Task: estimate the PBE0 result for phenakite-type Li$_{2}$BeF$_{4}$.
Answer: theoretical band gap 10.77 eV

Experimentally, Ag2In2GeSe6 (Cc) has a = 12.692, b = 7.492, c = 12.644 Å (on the paper's own axes).
Task: estimate the revPBE result for Ag$_{2}$In$_{2}$GeSe$_{6}$ (Cc, No. 9).
Answer: lattice constant a 13.225 Å, lattice constant b 7.807 Å, lattice constant c 13.172 Å and cell angle β 108.96 degrees

Measurements on CrF3 (R-3c) find a formation enthalpy of -277 kcal/mol (298 K).
Q: What does BEEF-vdW give for CrF$_{3}$ (R$\bar{3}$c, No. 167)?
A: The energy of formation is -2.80 eV per atom.

When GaSb (F-43m) is measured, the bulk modulus is 56 GPa (zincblende).
Q: What does RPBE give for GaSb?
A: The bulk modulus is 40 GPa.

Measurements on TiOBr (Pmmn) find a band gap of 2.0 eV (single crystal, transmittance edge).
Task: estimate the LC-ωPBE result for TiOBr (Pmmn, No. 59) (structure optimized with r2SCAN+rVV10+U).
Answer: theoretical band gap 8.16 eV

When CrN (Fm-3m) is measured, the ordered moment is 2.4 μB (for Cr, in the orthorhombic phase below the Néel point, by neutron diffraction).
Q: What does r²SCAN+D4 give for rock-salt CrN (Fm-3m)?
A: The spin moment of Cr is 2.31 μB.

Experimentally, MgSiP2 (I-42d) has a band gap of 2.03 eV (chalcopyrite, 298 K, pseudodirect, E perpendicular to c, photoconductivity).
Task: estimate the G₀W₀@r²SCAN result for chalcopyrite MgSiP$_{2}$ (I$\bar{4}$2d, No. 122) (using the r²SCAN-relaxed structure).
Answer: theoretical least direct gap 2.34 eV

Q: What does PBE+D3 give for B2 YIr (Pm$\bar{3}$m, No. 221)?
A: The spin moment of Ir is 0.00 μB.

Q: What does BLYP give for tetragonal BiOBr (P4/nmm) (remark: it relaxed far from the starting structure)?
A: The highest phonon at Γ with LO-TO splitting is 475 cm⁻¹.

Measurements on Y5Sn3 (P63/mcm) find a formation enthalpy of -582.4 kJ/mol (calorimetry).
Q: What does PBE0 give for Y$_{5}$Sn$_{3}$ (P6$_{3}$/mcm, No. 193)?
A: The energy of formation is -0.88 eV per atom.

Task: estimate the DFT (PBE) result for KAg$_{11}$V$_{4}$O$_{16}$ (Pbca, No. 61).
Answer: energy of formation -1.20 eV per atom

Experiment gives MnS2 (Pa-3) a bulk modulus of 76 GPa (hauerite, static compression).
Q: What does AM05 give for hauerite (MnS$_{2}$)?
A: The bulk modulus is 162 GPa.

When Tl2O (R-3m) is measured, the volume is 22.51 Å³/atom (diffraction).
Q: What does vdW-DF3-opt2 give for Tl$_{2}$O (R$\bar{3}$m, No. 166)?
A: The volume is 23.3 Å³ per atom.

Task: estimate the HSE06 hybrid DFT result for Cr5Ge3 (I4/mcm).
Answer: spin moment of Cr 3.57 μB

In the lab, CoCO3 (R-3c) shows a bulk modulus of 125 GPa.
Q: What does PBEsol, Reuss's bound at 300 K, on the crystal relaxed again in that give for calcite-type CoCO$_{3}$?
A: The bulk modulus is 118 GPa.

Experimentally, KBiSe2 (R-3m) has a volume of 30.22 Å³/atom (298 K, diffraction).
Q: What does BLYP give for beta-KBiSe$_{2}$?
A: The volume is 33.2 Å³ per atom.

Q: What does DFT (PBE) give for KAg$_{2}$PS$_{4}$ (I$\bar{4}$2m, No. 121)?
A: The theoretical least direct gap is 2.00 eV.

When Mo (Im-3m) is measured, the C44 is 109 GPa (body-centered cubic, quoted earlier experiment).
Q: What does DFT-LDA give for Mo (Im-3m)?
A: The elastic constant C33 is 518 GPa, the elastic constant C44 is 108 GPa and the elastic constant C66 is 108 GPa.

When Cs2Ag2TiS4 (P42/mcm) is measured, the volume is 27.35 Å³/atom (153 K, diffraction).
Q: What does DFT (PBEsol) give for Cs$_{2}$Ag$_{2}$TiS$_{4}$ (P4$_{2}$/mcm, No. 132)?
A: The volume is 26.6 Å³ per atom.

Experimentally, MoSe2 (P63/mmc) has a refractive index of 4.8 (2H, at 630 nm, Kramers-Kronig reflectivity) and a size of the birefringence of 1.44 (layered, uniaxial, at 1550 nm, optically negative, spectroscopic ellipsometry).
Task: estimate the PBE+D3 result for 2H-MoSe$_{2}$ (remark: of the electrons alone, at long wavelengths).
Answer: refractive index 3.79 and birefringence 1.15

Experimentally, Re (P63/mmc) has a = 2.752, c = 4.448 Å (hcp, X-ray diffraction).
Q: What does r²SCAN+D3 give for hcp Re?
A: The lattice constant a is 2.750 Å and the lattice constant c is 4.449 Å.

In the lab, GaTe (C2/m) shows a band gap of 1.8 eV (layered, 0 K).
Q: What does r²SCAN+D3 give for monoclinic GaTe (C2/m)?
A: The theoretical band gap is 1.34 eV.

Task: estimate the r²SCAN+D3 result for PrFe4P12 (Im-3).
Answer: elastic constant C33 361 GPa, elastic constant C44 128 GPa and elastic constant C66 128 GPa

Task: estimate the B3LYP result for C15 ZrCr$_{2}$ (Fd$\bar{3}$m, No. 227).
Answer: energy of formation 0.14 eV per atom

Task: estimate the r²SCAN+D4 result for Ba$_{2}$BiInS$_{5}$ (Cmc2$_{1}$, No. 36).
Answer: energy of formation -1.51 eV per atom

Experimentally, TiAl (P4/mmm) has a formation enthalpy of -72.7 kJ/mol, or -0.377 eV per atom.
Q: What does AM05 give for γ-TiAl?
A: The energy of formation is -0.40 eV per atom.

Q: What does r²SCAN0 give for orthorhombic ZnGeN$_{2}$?
A: The energy of formation is -0.38 eV per atom.

When MnSiO3 (P21/c) is measured, the volume is 11.39 Å³/atom (diffraction).
Q: What does revPBE give for MnSiO$_{3}$ clinopyroxene?
A: The volume is 15.4 Å³ per atom.

Q: What does AM05 give for monoclinic Cu2GeS3 (Cc)?
A: The elastic constant C33 is 143 GPa, the elastic constant C44 is 30.3 GPa and the elastic constant C66 is 42.3 GPa.

In experiments on HfCoSb (F-43m), the Young's modulus is 192 GPa (half-Heusler, polycrystal, spark plasma sintered, PEM).
Q: What does optB88-vdW give for half-Heusler HfCoSb?
A: The isotropic shear modulus is 80.3 GPa, the isotropic Young's modulus is 203 GPa, the isotropic Poisson's ratio is 0.263, the elastic constant C11 is 272 GPa, the elastic constant C12 is 78.3 GPa and the elastic constant C13 is 78.3 GPa.

Task: estimate the revPBE result for GdFeO3 (Pnma).
Answer: isotropic shear modulus 65.8 GPa, isotropic Young's modulus 173 GPa, isotropic Poisson's ratio 0.314, elastic constant C11 240 GPa, elastic constant C12 126 GPa and elastic constant C13 113 GPa

In experiments on Ba4Au3Ge20 (Pm-3n), a = 10.797 Å (clathrate type I, 298 K).
Task: estimate the revTPSS result for Ba4Au3Ge20 (Pm-3n).
Answer: lattice constant a 10.789 Å